Computed values

Formula; Space group; Case; measured; Functional; Remark; Calculated Eg^dir [eV]
Sc5AlN6 (scandium aluminum nitride); C2/m, No. 12; +1.5% uniaxial strain along [100]; -; GGA-PBEsol; doubtful: the gap is so narrow that the bands may be crossed or inverted; 0.591
Ti3Pt2NiGe3 (titanium platinum nickel germanide); I-4m2, No. 119; +2.4% biaxial strain in the (001) plane; -; AM05; -; 0.744
InYAl2N4 (indium yttrium aluminum nitride); Pm, No. 6; -; -; PBE0@PBE; -; 3.335
BaSrZr2O6 (barium strontium zirconium oxide); P4/mmm, No. 123; +3% biaxial strain in the (001) plane; -; GGA-PBEsol; -; 3.240
Sn2Ge2SSe3; Pm; -1.5% biaxial strain in the (001) plane; -; HSE06@PBE; -; 1.117
Ge3Cl8; P2_1/c, No. 14; +1.6% uniaxial strain along [010]; -; HSE06@PBE; -; 2.416
BN; P-6m2; +1% uniaxial strain along [11-20], other dimensions held; BN (hexagonal (layered), P63/mmc): smallest direct gap = 6.42 eV (film, 300 K, photocurrent excitation spectroscopy); GW (G0W0 from PBE); -; 5.849
ilmenite NaBiO3; R-3; -; -; rSCAN; -; 1.699